Calculated properties

compound	space group	case	method	remark	result	observed
surface of H₂N–Si–NH–Si–Br dimers at an applied strain of +1.5%	-	-	VASP (PBE, initial state)	-	Si 2p shift of the right atom 0.89 eV	-
Si: silicon with 2 C and 2 O added, structure 5b5c28	-	-	our DFT code (PBEsol)	-	energy from the start -0.27 eV	-
ZrO2: monoclinic ZrO2 with 1 C and 2 Si added, and 2 Zr removed, structure da3343	-	-	our DFT code (PBEsol)	-	energy from the start -0.93 eV	-
H2 La2 Na1 S2	R3̄m, #166	-	r2SCAN	-	energy of formation -1.5 eV per atom	-
Br1 I1 Sr1	Pnma, #62	-	HSE06	-	calculated least direct gap 4.55 eV	optical gap 5.7 eV (78 K)
Ba1 Cu4 S3	Cmcm, #63	-	r2SCAN	-	density 5.57 g/cm³; energy above competing phases 52 meV/atom; cohesive energy 4.06 eV/atom	-
In5 N3 Zr4	P3̄m1, #164	-	r2SCAN	-	energy of formation -1.0 eV per atom	-
As1 Ga4	P3̄m1, #164	-	r2SCAN	-	net moment 0.0 μB per atom	-
Ac3 Y1 (111)	Pm3̄m, #221	-	PBE	-	surface energy 0.7 J/m²	-
ZrSiS4	P-1	-	HSE06	-	calculated least direct gap 2.82 eV	-
Ag2 In3 Pd1 Y3 (112̄1)	P6̄2m, #189	-	RPBE	-	adsorption energy of N by RPBE -0.97 eV	-
single-layer WS₂ after addition of 1 Au, 1 P and 1 W and removal of 2 S (structure 018710)	-	-	our DFT code (PBEsol)	-	energy from the start -7.85 eV	-
ZnTe, doped with 10^18.8 cm⁻³ P and 10^17.5 cm⁻³ S, grown at 1000 °C with anion share 1	-	-	our DFT code (r²SCAN)	-	log10 of the holes per cm³ 19.51; acceptor level 0.0447 eV; log10 of the compensating charge per cm³ 14.79; supersaturation -0.156 eV	-
Al1 H5 Na2	C2/c, #15	element: H, temperature: 600, vacancies: 2	PET-MAD corrected by r²SCAN, by classical dynamics	an upper limit	log10 of H's tracer diffusion coefficient (or its upper limit) at 600 K with 2% of its sites empty, in dynamics under a potential corrected by DFT -6.58 cm²/s; log ionic conductivity of H (or its upper limit) at 600 K with 2% of its sites empty -1.38 log₁₀ of S/cm	-
As2 Ba1 Rh5 Zr1	P4/mmm, #123	-	PBE	-	net moment 0.0 μB per atom	-
Ag1 Te2 Y1	P2₁2₁2₁, #19	-	r2SCAN	-	net moment 0.0 μB per atom	-
La1 Pt3 S4	Pm3̄n, #223	-	r2SCAN	-	energy of formation -1.1 eV per atom	-
Be1 Bi1 Hf1	P4/nmm, #129	-	r²SCAN+rVV10	the magnetic order is undecided	net moment 0.1 μB per atom	-
H–Si–NH–Si(O)–F dimer under a strain of −1%	-	-	Quantum ESPRESSO (PBE, equivalent core)	-	N 1s shift -0.29 eV	-
Ba2 Rh9 Sc3	Immm, #71	-	a learned potential, which relaxed it where DFT didn't	-	volume, as a learned potential alone relaxes it 18.64 Å³ per atom; formation energy, as a learned potential alone relaxes it -0.473 eV per atom; energy above rivals, as a learned potential alone relaxes it 85 meV per atom	-
27 nm As-doped Si (3.6×10¹⁹ cm⁻³) on Al-doped Si (1×10¹⁸ cm⁻³) after annealing for 112 s at 1000 °C	-	-	r²SCAN solubility by mass action in a pair-diffusion simulation	-	active dopant at the surface 3.06 10¹⁹ cm⁻³	-
Cl1 La1 Si1 Y1	P3m1, #156	-	PBE	-	energy of formation -1.1 eV per atom	-
Ca1 Na1 O4 V1	Cmcm, #63	-	HSE06	-	calculated band gap 5.3 eV	-
CsAs4O6F	P6/mmm	-	HSE06+D3	-	calculated least direct gap 4.97 eV; density 4.11 g/cm³; energy above competing phases 55 meV/atom	-
Mg in Al25Ga6In5N36	-	-	HSE06 momentum matrix elements and transition energies	-	radiative electron capture coefficient 0.678 10⁻¹³ cm³/s	-
Ba3Ir4Ge4	I-43m	-	r²SCAN+rVV10	-	volume 22 Å³ per atom	-
Al2 O7 Rh2 Zn1	P1̄, #2	-	r2SCAN	-	bulk modulus 185 GPa	-
TmIn3	Pm-3m	(111) surface	RPBE	-	adsorption energy of H by RPBE 0.15 eV; adsorption energy of N by RPBE 0.37 eV; adsorption energy of H less that of N by RPBE -0.22 eV	-
Ba3 O1 Si1 (100)	Pnma, #62	-	r²SCAN+rVV10	-	surface energy 0.6 J/m²	-
F4 Sr1 Tl2	I4/mmm, #139	-	vdW-DF-cx	-	volume 20 Å³ per atom	-
La1 Th2 (101̄1)	P6/mmm, #191	-	PBE	-	surface energy 0.9 J/m²	-
Tb5Ni2In	I4/mcm	-	r2SCAN	4f moments left out; the magnetic order is undecided	net moment 0.0 μB per atom	-